First-principles data

a learned potential, on a structure that the potential relaxed and DFT didn't predicts that hafnium monosilicide (space group Fm-3m) has a mean atomic volume of the structure optimised with a machine-learned potential and not with DFT of 18.94 Å³/atom, a ΔE<sub>f</sub> with both energy and relaxation from an ML potential instead of DFT of -0.597 eV per atom and a MLIP energy above competing phases (MLIP-relaxed structure, no DFT relaxation) of 259 meV per atom. Experiment gives HfSi (Pnma) a volume of 16.97 Å³/atom (diffraction) and a formation enthalpy of -142.26 kJ/mol.
a learned potential, on a structure that the potential relaxed and DFT didn't gives Ba<sub>2</sub>OCl<sub>2</sub> (space group Ibam) a mean atomic volume of the structure optimised with a machine-learned potential and not with DFT of 28.29 Å³/atom, a ΔE<sub>f</sub> with both energy and relaxation from an ML potential instead of DFT of -2.980 eV per atom and a MLIP energy above competing phases (MLIP-relaxed structure, no DFT relaxation) of 7 meV per atom.